First-principles data

Calculations on the (001) surface of AgAl [I41/amd] (10.5 Å film) with r²SCAN (remark: doubtful: it includes the strain energy of another functional's geometry) yield a γ<sub>surf</sub> of 1.08 J/m². With PBEsol, we obtain for GaAlAs2 [P3m1] a V/N of 22.8 A^3/atom. With HSE06@PBE, we obtain for the (010) facet of thenardite (disodium sulfate) (11.9 Å film) an E<sub>vac</sub> − E<sub>CBM</sub> of 1.49 eV. With PBEsol, we obtain for Ca1 Pb1 Pd1 [P-62m] a cell parameter a of 7.901 Å and a cell parameter along the c axis of 3.760 Å. As measured, Ca1 Pb1 Pd1 (P-62m) has a = 7.845, c = 3.883 Å (diffraction). Calculations on Zr substituting for Th in ThB6 [Pm-3m] (1 in 4) with r²SCAN yield a cell parameter a of 4.110 Å, an average distance from the dopant site to its 24 nearest neighbors of 3.080 Å and a per-atom volume change ΔV/V<sub>0</sub> of 0.087 %. Calculations on the (11-20) facet of Al1 Ga1 Hg1 O4 [R3m] (7.8 Å film) with LDA yield an E<sub>vac</sub> − E<sub>CBM</sub> of 5.59 eV. With PET-OMat-S (machine-learned potential), we obtain for the (11-20) facet of Ga1 In1 N1 Sb1 [R3m] (5.8 Å film) a γ<sub>surf</sub> of 0.38 J/m². Calculations on the (10-10) facet of Cd1 Li1 [R-3m] (6.1 Å film) with PBE+D3 (remark: doubtful) yield a mean density of states in a window of roughly ±0.2 eV centred on E<sub>F</sub> of 0.480 states/eV per atom. With PBEsol, we obtain for MgMnN2 [I-42d] (remark: doubtful) a mean density of states in a window of roughly ±0.4 eV centred on E<sub>F</sub> of 0.612 states/eV per atom. Calculations on a boron atom occupying a carbon lattice site (B<sub>C</sub>) (next to 3 Nb and 3 Ta) in C5 Hf1 Nb2 Ta2 [Cm] (1 in 15) with SevenNet-0 (machine-learned potential) yield a substitution energy of -0.15 eV. With GFN1-xTB (tight binding), we obtain for C1 Sn7 [P-43m] a V/N of 28.1 A^3/atom. With PBEsol, we obtain for the neutral ruthenium vacancy (V<sub>Ru</sub>) in Ir1 Nb1 Ru2 [P4/mmm] (32-atom cell) a mean radial displacement of the defect's first coordination shell (positive outward) of -0.004 Å and a displacement d<sub>max</sub> of the most displaced host atom of 0.028 Å.